Crystal & Functional & Result & lab value \\
\hline
Ni (nickel) & DFT-PBE & elastic stiffness constant C12 157.2 GPa; elastic stiffness constant C44 130.6 GPa; largest local magnetic moment (spin contribution) 0.673 μ_B; Voigt-Reuss-Hill Poisson ratio ν_VRH 0.291; isotropic aggregate VP 6.023 km s⁻¹; polycrystalline transverse sound velocity 3.270 km s⁻¹ & C12 = 147.3 GPa (single crystal, 293 K, adiabatic), C44 = 125 GPa (cubic, single crystal, 298 K), ordered moment = 0.6 μB (for Ni, reduced to saturation at 0 K), Poisson's ratio = 0.31 (293 K), longitudinal speed of sound = 5480 m/s (polycrystal, unmagnetized), transverse speed of sound = 2990 m/s \\
ferrite (iron) & DFT-PBE & elastic stiffness constant C12 145.5 GPa; elastic stiffness constant C44 99.73 GPa; largest local magnetic moment (spin contribution) 2.167 μ_B; Voigt-Reuss-Hill Poisson ratio ν_VRH 0.306; isotropic aggregate VP 6.080 km s⁻¹; polycrystalline transverse sound velocity 3.216 km s⁻¹ & C12 = 134.7 GPa (bcc, single crystal, 298 K), C44 = 117 GPa (298 K, ambient conditions), ordered moment = 2.2 μB (for Fe, polarized neutron diffraction), Poisson's ratio = 0.293 (293 K, soft), longitudinal speed of sound = 5.96 km/s (bulk (plate) velocity), transverse speed of sound = 3.2 km/s (isotropic average) \\
face-centered cubic cobalt & DFT-PBE & elastic stiffness constant C12 170.0 GPa; elastic stiffness constant C44 144.1 GPa; largest local magnetic moment (spin contribution) 1.739 μ_B & C12 = 160 GPa (298 K), C44 = 92 GPa (298 K); Co (cubic close-packed (fcc), nanocrystalline, Fm-3m): ordered moment = 1.8 μB (film, 21.6 nm, for Co, 300 K, SQUID magnetometry) \\